Computed values

Formula & Symmetry & System & measured & Theory & Remark & Result \\
\hline
cubic BaSnO₃ & Pm3̄m & point defect In_Sn, site fraction 1/8 & - & PET-OMat-S (machine-learned potential) & - & substitutional energy 1.64 eV \\
trigonal InGa₂P₃ & P3m1 & (112̄0) surface plane, 5.9 Å slab & - & PBEsol+D3 & - & electron affinity 4.93 eV \\
tetragonal GeSc₂S₄ & I4̄m2 & (100) surface plane, 7.8 Å slab & - & DFT-LDA & - & surface energy σ 0.56 J/m^2 \\
tetragonal Ti₂CN & P4/mmm & (110) surface plane, 8.5 Å slab & - & DFT (PBE) & - & average DOS within approximately ±0.2 eV of the Fermi level 0.246 states/eV per atom \\
monoclinic ordered SnSe₀.₂₅S₀.₇₅ & Pm & ultrathin sheet, 1L & SnSe0.25S0.75 (alloy, orthorhombic, Pnma): smallest direct gap = 1.2 eV (film, UV-Vis transmission) & DFT (PBE) & - & calculated band gap 0.99 eV \\
HfNbSe₄ & - & point defect Br_Se (next to 1 Hf and 2 Nb) in a sheet, 6.25% Br doping & - & DFT (PBE) & doubtful: the cells may differ in a second way, such as a distortion that only some of them made, so their differences needn't come from the stated change & thickness between the outermost atoms 3.387 Å; average bond length at the dopant site (3 nearest neighbors) 2.861 Å; relative variation of the area per atom 0.560 % \\
monoclinic MnFe₂Ni₃ & P2/m & (001) surface plane, 12.2 Å slab & - & WC & - & calculated band gap 0.00 eV \\
tetragonal ordered Mg₀.₅Hg₀.₅S & P4̄m2 & - & - & GLLB-SC & - & hole effective mass (harmonic mean over directions) 0.477 m_e \\
Ga5AlSb6 & P3m1 & neutral Sb vacancy (site 1 of 6), 36-atom cell & - & r2SCAN+rVV10 & - & calculated gap between the highest occupied and lowest unoccupied levels 0.000 eV \\
trigonal TiSnTe₄ & P3m1 & point defect Nb_Ti, site fraction 1/4 & - & revTPSS & - & average DOS within approximately ±0.4 eV of the Fermi level 0.611 states/eV per atom \\
TaWSi4 & C2/m & (100) surface, 12.0 Å film & - & DFT (PBE) & - & surface energy σ 2.16 J/m^2 \\
GeSb₂S₄ & - & ultrathin sheet & - & DFT-LDA & doubtful & electron affinity 6.09 eV \\
polydymite (Ni₃S₄) & - & point defect Ga_Ni (6-fold site), 8.33% Ga doping & - & DFT (PBE) & - & average DOS within approximately ±0.4 eV of the Fermi level 0.603 states/eV per atom \\
tetragonal TaVC₂ & P4/mmm & (110) surface plane, 8.7 Å slab & - & DFT (PBE) & - & average DOS within approximately ±0.2 eV of the Fermi level 0.540 states/eV per atom \\
orthorhombic Ti₂N₂O & Cmc2₁ & - & - & SevenNet-0 (machine-learned potential) & - & formation energy -1.86 eV per atom \\
Sc2ZnAl & Fm-3m & (110) surface, 4.7 Å film & - & DFT (PBEsol) & - & average DOS within approximately ±0.2 eV of the Fermi level 1.258 states/eV per atom \\